Computed values

- epsilon-Cu3Sn in Pmmn: MACE-MPA-0 (machine-learned potential) volume 14.4 A^3/atom [observed: volume 14.05 Å³/atom (diffraction)]
- Mg4PdIn in I422: rMS-RPBEl volume 21.4 A^3/atom
- Ga2Se2Te in I4_1md: AM05 volume 29.0 A^3/atom [observed: volume 28.26 Å³/atom (diffraction)]
- Mg4CuSi in I422: r²SCAN bulk resistivity at room temperature 12.8 μΩ cm
- In2Al3P5 in I-4m2, at 1 GPa: PBE0 volume 22.1 A^3/atom
- In4Al4NAs7 in R3m, at 1 GPa: GGA-PBEsol (remark: without LO-TO splitting) highest Γ-point phonon frequency 692 cm⁻¹
- Li3IrO4 in Cmmm: LDA (remark: not the ground state) density of states within about 0.2 eV of the Fermi energy 0.449 states/eV per atom, electron spin polarization in an energy window around E_F 4.76 %, largest local spin magnetic moment μ_spin 0.669 Bohr magnetons
- ZrS2 in P2_1/m: HSE calculated bandgap 1.85 eV [observed: ZrS2 (P-3m1): band gap 1.68 eV (n-type)]
- Ta8Au in I4/mmm: PET-OMat-S (machine-learned potential) stiffness matrix element C44 74.94 GPa, Poisson's ratio (Hill) 0.366, longitudinal sound speed in the polycrystalline material 4.006 km/s, v_t (polycrystal) 1.840 km/s, Debye temperature Θ_D from the average sound velocity 234.8 K
- MnPt5Fe2 in I4/mmm: PET-OMat-S (machine-learned potential) (remark: not the ground state) volume 14.6 A^3/atom
- Rh2Zn4GeSi in P-6m2: GGA-PBEsol lowest zone-center optical phonon frequency (negative if imaginary) 75.81 cm⁻¹, phonon resistivity ρ_ph perpendicular to c at T = 300 K 13.23 μΩ cm, phonon-limited electrical resistivity ρ_c at 300 K 98.61 μΩ cm, λ_ep 0.457, electron mean free path (EMFP) at 300 K 8.922 nm
- B2PAs in Pmc2_1, +2.4% equibiaxial strain in (001): PET-OMat-S (machine-learned potential) (remark: without LO-TO splitting) highest Γ-point phonon frequency 728 cm⁻¹
- Fe3Al2Si in P-3m1: LDA density of states within about 0.2 eV of the Fermi energy 0.889 states/eV per atom, electron spin polarization in an energy window around E_F -39.68 %, largest local spin magnetic moment μ_spin 0.407 Bohr magnetons
- Lu2TeS in R3m, on the lattice of Sc2TeS: r²SCAN (remark: without LO-TO splitting) highest Γ-point phonon frequency 347 cm⁻¹
- TiS2 in Cm: rVV10 lattice parameter a 5.841 Å, cell length b 3.372 Å, c-axis length 6.271 Å, D_calc 3.163 g/cm³, average nearest-neighbor distance 2.460 Å, average bond length from S to its 3 closest atoms 2.464 Å [observed: TiS2 (C6, P-3m1): density 3.27 g/cm³]
- Heusler Co2MnGa, ε_[111] = +4.5%, uniaxial: HSE (remark: doubtful; without LO-TO splitting) highest Γ-point phonon frequency 252 cm⁻¹ [observed: Co2MnGa (Fm-3m): highest zone-centre phonon 260 cm⁻¹ (film, room-temperature infrared reflectance and transmittance)]
- In6ZnGeN8 in P-42m: PET-OMAD-S (machine-learned potential) bulk modulus B 137 GPa
- Co3Ni in Pm-3m: EAM (force field) volume 11.1 A^3/atom
- Ag2InBSe4 in I-4: DD-r2SCANH calculated bandgap 1.64 eV
- LiGaF4 in Cmmm: r²SCAN directional harmonic mean hole mass ⟨1/m_h*⟩⁻¹ 3.144 mₑ
- PdCuAl2 in P4/mmm, same cell size and shape as PdCuZn2: rMS-RPBEl density of states within about 0.2 eV of the Fermi energy 0.237 states/eV per atom, mean carrier speed at the Fermi energy 10.62 10⁵ m/s
- Cu2HgSnSeS2Te in Cm: GGA-PBEsol ΔE_f -0.24 eV atom⁻¹
- BaWSe4 in I41/amd, +2% biaxial strain in the (001) plane: r²SCAN volume 37.8 A^3/atom
- In2Al5As4Sb3 in R3m: LDA volume 26.3 A^3/atom
- Ga2Al2AsSb3 in P3m1, biaxially strained by +2% in the (11-20) plane, cell otherwise fixed: PET-MAD-S 1.6 (machine-learned potential) (remark: without LO-TO splitting) highest Γ-point phonon frequency 315 cm⁻¹
- YCuSSe in Cmm2: GGA-PBEsol average electron effective mass 0.30 mₑ
- CdNbNi2 in P4/mmm: r²SCAN density of states within about 0.2 eV of the Fermi energy 0.692 states/eV per atom
- CuPS3 in P42/mnm, +3.6% uniaxial strain along [001]: r²SCAN lattice parameter a 5.218 Å, c-axis length 15.44 Å, D_calc 3.013 g/cm³, average nearest-neighbor distance 2.101 Å, minimum first-shell distance around S 2.027 Å, largest S–ligand distance in the first coordination shell 2.295 Å [observed: unstrained CuPS3 (P42/mnm): a = 5.256, c = 15.066 Å (X-ray diffraction)]
- TaB2 in R-3m: HSE volume 10.4 A^3/atom [observed: TaB2 (P6/mmm): volume 8.98 Å³/atom (diffraction)]
- Sn6Si3Ge in R3m, uniaxial [11-20] strain of +1%, laterally clamped: r²SCAN calculated bandgap 0.00 eV
- RbCdTlCl6 in P312: LDA (remark: doubtful: it relaxed to a cell whose proportions differ from the given one's by over 8%) average electron effective mass 0.66 mₑ
- AuIn2 in Fm-3m: LDA density of states within about 0.4 eV of the Fermi energy 0.337 states/eV per atom